Computed values

At the DFT-r2SCAN level, intermetallic LaAl₂ (Fd-3m, cubic) (constrained to the EuAl₂ lattice) shows an electronic density of states near the Fermi level (within about 0.2 eV) of 0.550 states/eV per atom.
At the DFT-r2SCAN level, CoNiZn2O4 (C2/m) shows a magnetization M of 0.00 μB/atom.
According to rev-vdW-DF2, V₃Na₂S₆Te (P-62m, hexagonal) ([0001], [1-100] shear strain component = +3.38%) has an electronic density of states near the Fermi level (within about 0.4 eV) of 0.429 states/eV per atom.
At the DFT-PBEsol level, NbN (Fm-3m) (on the lattice of ZrN) shows a second-order elastic constant C44 of 68.40 GPa, a ν_VRH of 0.292, a longitudinal wave speed cL in a polycrystal of 6.457 km/s, a transverse sound velocity vt of the polycrystalline aggregate of 3.501 km/s and a Debye temperature from elastic wave velocities of 510.7 K. Measurements on unstrained NbN (Fm-3m) find a C44 of 117 GPa (295 K, neutron scattering), a Poisson's ratio of 0.26 (sound velocity) and a Debye temperature of 363 K (calorimetric, heat capacity). Measurements on unstrained NbN (hexagonal epsilon-NbN, P63/mmc) find a longitudinal speed of sound of 8.77 km/s (ceramic, 300 K, ultrasonic interferometry) and a transverse speed of sound of 4.91 km/s (ceramic, 300 K, ultrasonic interferometry).
At the PBE+U level, Gd3Ni3Zn (Cmcm) shows a lattice parameter a of 4.125 angstrom, a lattice parameter b of 10.00 angstrom and a cell length c of 13.28 angstrom.
According to PET-OMat-S (machine-learned potential), intermetallic Ag₃Zn₃Pb₂ (Pmm2, orthorhombic) has a formation energy per atom of 0.06 eV/atom.
At the DFT-r2SCAN level, Pt₂GeSi (Pmc2₁, orthorhombic) shows a lattice parameter a of 3.661 angstrom, a lattice parameter b of 6.052 angstrom, a cell length c of 5.703 angstrom, a density of 12.90 g cm⁻³, an average distance from each atom to its closest neighbor of 2.432 angstrom and a shortest Pt–neighbor distance in the first coordination shell of 2.391 angstrom.
According to SevenNet-l3i5 (machine-learned potential), the titanium oxide TiO₂ (P3₁21, trigonal) has an average volume per atom of 20.2 A^3/atom. When TiO2 (P42/mnm) is measured, the volume is 10.39 Å³/atom (diffraction).